Simulation summary

PET-MAD-S 1.6 (machine-learned potential) gives L12 Pb₃Na an aggregate compressional wave velocity V_P of 2.321 km/s, a speed of sound (shear waves, polycrystal) of 1.136 km/s and a Debye temperature (elastic) of 123.2 K.
GGA-PBE predicts that orthorhombic NbInS₄ (Cmmm) (at 4 GPa) has a mean atomic volume of 21.7 Å³/atom.
GGA-PBEsol predicts that NaV2O5 (Pmmn) has a largest atomic spin magnetic moment of 0.357 Bohr magnetons.
vdW-DF-cx predicts that hexagonal GaInO₂ (P6₃/mmc) has a mean atomic volume of 13.0 Å³/atom.
optB88-vdW gives monoclinic Re₂W₂Se₇Te (Pm) a formation energy from the elements of -0.25 eV per atom.
PET-OMat-S (machine-learned potential) predicts that a sheet of BN (+1% biaxial strain in its plane) has a minimum optical phonon frequency ω_min at the Γ point (imaginary modes negative) of 789.4 cm^-1.
GGA-PBE predicts that γ-tellurium(IV) oxide ((001) plane strained biaxially by -1.5%) has a first-shell O bond distance (max.) of 2.101 angstrom and an out-of-plane strain normal to (001) of 0.897 %.
GGA-PBE gives tetragonal cobaltous oxide (I4̄m2) a mean atomic volume of 11.3 Å³/atom. Experiment gives CoO (Fm-3m) a volume of 9.71 Å³/atom (diffraction).
PET-OMat-S (machine-learned potential) predicts that monoclinic W₂InCuO₈ (C2/c) has a mean atomic volume of 12.2 Å³/atom. Experiment gives it a volume of 11.68 Å³/atom (diffraction).
GGA-PBE gives willemite-II Si3N4 (I-43d) (-0.5% biaxial strain in the (111) plane) a minimum optical phonon frequency ω_min at the Γ point (imaginary modes negative) of 276.1 cm^-1, an ε_∞ (isotropic average) of 4.677, a n_avg (long-wavelength limit, mean over directions) of 2.163 and a refractive index difference n_e − n_o of 0.007. As measured, unstrained Si3N4 (amorphous) has an electronic permittivity of 3.8. As measured, unstrained Si3N4 (phase not stated) has a refractive index of 2.04 (at 500 nm, 298 K).
MACE-MPA-0 (machine-learned potential) predicts that rock-salt NbC (Fm-3m) has a bulk modulus B_0 of 335 GPa. As measured, it has a bulk modulus of 296 GPa.
MS2 gives trigonal Pb₆Ge₅Sn (P3m1) a density of states within about 0.4 eV of the Fermi energy of 0.502 states/eV per atom.
PET-OMat-S (machine-learned potential) predicts that hexagonal AgK₅S₃ (P6̄2m) ((0001) plane strained biaxially by +0.5%) has a mean atomic volume of 34.2 Å³/atom.
r2SCAN+D3(BJ) predicts that covellite copper(II) sulphide has a cell length a of 3.749 angstrom, a lattice parameter c of 16.20 angstrom, a ρ of 4.830 g/cc, an average nearest-neighbor distance ⟨d_NN⟩ of 2.174 angstrom and a smallest separation between any copper atom and another atom of 2.164 angstrom. Measurements on CuS (P63/mmc) find a = 3.794, c = 16.332 Å (hP12) and a density of 4.76 g/cm³ (covellite, natural, 0.14% Fe, 0.11% insoluble).
r²SCAN gives K2NiSi2O6 (Fdd2) a net spin moment of 0.18 μ_B/atom.
GGA-PBE gives Fe6GeSi (P4/mmm) (-2% biaxial strain in the (001) plane) an out-of-plane strain normal to (001) of 2.670 %.